PBE run on B1 strontium monoxide finished: static dielectric constant ε0 = 20.3 [experiment: static permittivity 13.3 (273 K, dielectric measurement at 2 MHz)]
PBE+D3(BJ) run on W2SeTe3 (P3m1), -2.4% biaxial strain in the (0001) plane, other dimensions held (remark: doubtful) finished: static dielectric constant ε0 = 17.8
PBE run on MgCdGa4O8 (F-43m, cubic), under biaxial strain of +2% in the (001) plane, other dimensions fixed finished: static dielectric constant ε0 = 12.8
PBE+D3(BJ) run on Janus SnSSe (P3m1), at 1 GPa (remark: doubtful) finished: static dielectric constant ε0 = 19.2
PBE run on lithium niobite (LiNbO2), (0001) biaxial strain, ε = +0.5% finished: static dielectric constant ε0 = 16.3
PBEsol run on C (carbon) (Fd-3m, cubic), shear strain of +3.6% between the [110] and [001] directions finished: static dielectric constant ε0 = 5.9 [experiment: unstrained C (diamond, Fd-3m): static permittivity 5.7 (CVD)]
r2SCAN+D3(BJ)-ATM run on LuNaSSe (I4_1md, tetragonal), under uniaxial strain of +1.5% in the [110] direction finished: static dielectric constant ε0 = 18.0
PBE run on MgZnSe2 (R-3m, rhombohedral) (remark: doubtful) finished: static dielectric constant ε0 = 47.8
PBEsol run on Sr2HfSnO6 (C2/m, monoclinic) finished: static dielectric constant ε0 = 22.5
PBE run on Al4P2AsSb (Pmm2), at 3 GPa (remark: doubtful) finished: static dielectric constant ε0 = 11.4
PBEsol run on CuAu-ordered AlGaN2 (P-4m2) finished: static dielectric constant ε0 = 9.3
PBEsol run on cubic trihafnium tetranitride (I-43d, cubic) (remark: doubtful) finished: static dielectric constant ε0 = 35.2 [experiment: Hf3N4 (amorphous): static permittivity 30 (film, grown by atomic layer deposition)]